DFT results

Ca2OI2 [R-3m] by r2SCAN+rVV10 => ΔEf -2.1 eV atom⁻¹
Ba2Pd3O4Cl2 [I4/mmm] by HSE06 => volume 21 Å3/atom
Mg2ScCl7 [C2/m] by HSE06 => calculated band gap Eg 5.0 eV
Sr2HgF6 [Immm] by HSE06 => calculated min. direct gap 5.05 eV
Na3VO4 (sodium orthovanadate) [Pmn21] by r2SCAN => shear modulus G 17 GPa, tensile modulus 47 GPa
Mn2CrHf2N5 [Cmc21] by r2SCAN+rVV10 => ΔEf -1.3 eV atom⁻¹
cubic perovskite CsAuCl3 by r2SCAN+rVV10 => theoretical density 5.44 g/cm3, energy above the lowest-energy combination of other phases 45 meV/atom, cohesion energy 2.98 eV atom⁻¹, DOS(EF) 0.18 per eV per atom
PaNi2B2 [C2/c] by r2SCAN => net magnetic moment μ 0.0 μ_B/atom
Rh2O3(II)-type Fe2O3 [Pbcn] by r2SCAN+U+rVV10 => volume 10 Å3/atom [observed: Fe2O3 (R-3c): volume = 10.06 Å³/atom (diffraction)]
K2AgBi [Cmcm], start: HSE06 by G0W0@HSE06 => lowest direct HSE06+G0W0 bandgap 2.09 eV, excess of the smallest direct quasiparticle bandgap over the fundamental one in one-shot GW from HSE06 0.28 eV
epsilon-bismuth oxide [Pccn] by HSE06 => calculated band gap Eg 3.3 eV [observed: Bi2O3 (α, monoclinic, P21/c): band gap = 2.8 eV]
Ac2ZnTiO6 [Fm-3m] by r2SCAN => volume 13 Å3/atom
orthorhombic sodium tetrafluoroborate by r2SCAN => shear modulus G 14.3 GPa, tensile modulus 37 GPa
CsNa2BO3 [Pmmn] by r2SCAN+rVV10 => ΔEf -2.2 eV atom⁻¹
VTcB2 [I41md], compare: mixture by RPBE => RPBE equilibrium volume 9.59 Å3/atom, E_form (GGA-RPBE) -0.629 eV atom⁻¹
Ba2PbCeO6 [P21/c] by r2SCAN => net magnetic moment μ 0.0 μ_B/atom
EuCuSb [P63/mmc] by r2SCAN+rVV10 => volume 24 Å3/atom
ErScCuZn [P4/nmm] by r2SCAN (remark: 4f moments left out) => net magnetic moment μ 0.0 μ_B/atom
Cs2CuAlP2 [P42/m] by HSE06 => volume 30 Å3/atom
Ti3SbH3 [Pm-3n], element: H by r2SCAN => energy above the convex hull with all hydrogen removed -35 meV/atom
Rb2MnBr4 [I4/mmm] by r2SCAN+U => highest magnetic moment on any atom 4.54 μB, saturation magnetisation μ_0M_s 0.00 T, energy gain of the FM state over the most stable alternative spin configuration -26 meV per magnetic atom
Cu3NbS4 [Fmm2] by HSE06, on the structure from r2SCAN+rVV10 => ion-clamped dielectric constant from the HSE06 hybrid functional 6.74
EuTa4N5 [P63/mmc] by r2SCAN => highest magnetic moment on any atom 6.46 μB, saturation magnetisation μ_0M_s 0.00 T, magnitude of the spin polarisation P at the Fermi energy 0.0 %, energy gain of the FM state over the most stable alternative spin configuration 0.0 meV per magnetic atom
NaMnPO4·3H2O [P3] by r2SCAN => volume 8 Å3/atom
NdRu2B2 [Fddd] by PBE => ΔEf -0.5 eV atom⁻¹
CaCu3Co4O12 [Im-3] by r2SCAN => theoretical density 6.21 g/cm3, energy above the lowest-energy combination of other phases 8 meV/atom, cohesion energy 4.60 eV atom⁻¹, DOS(EF) 0.48 per eV per atom
Sr3Ir2O9 [Cm] by r2SCAN => ΔEf -1.9 eV atom⁻¹
LiMgAuSn [F-43m] by r2SCAN => net magnetic moment μ 0.0 μ_B/atom
BaRh4P4 [Cmmm] by r2SCAN+rVV10 => theoretical density 5.77 g/cm3, energy above the lowest-energy combination of other phases 66 meV/atom, cohesion energy 5.31 eV atom⁻¹, DOS(EF) 0.31 per eV per atom
Cs2BiCuCl6 [R-3m] by HSE06 => calculated min. direct gap 2.87 eV
Ca2Ir7Pt2B6 [C222] by r2SCAN => theoretical density 13.17 g/cm3, cohesion energy 6.57 eV atom⁻¹, DOS(EF) 0.17 per eV per atom
CaBiF7 [P21/m] by r2SCAN => ΔEf -2.8 eV atom⁻¹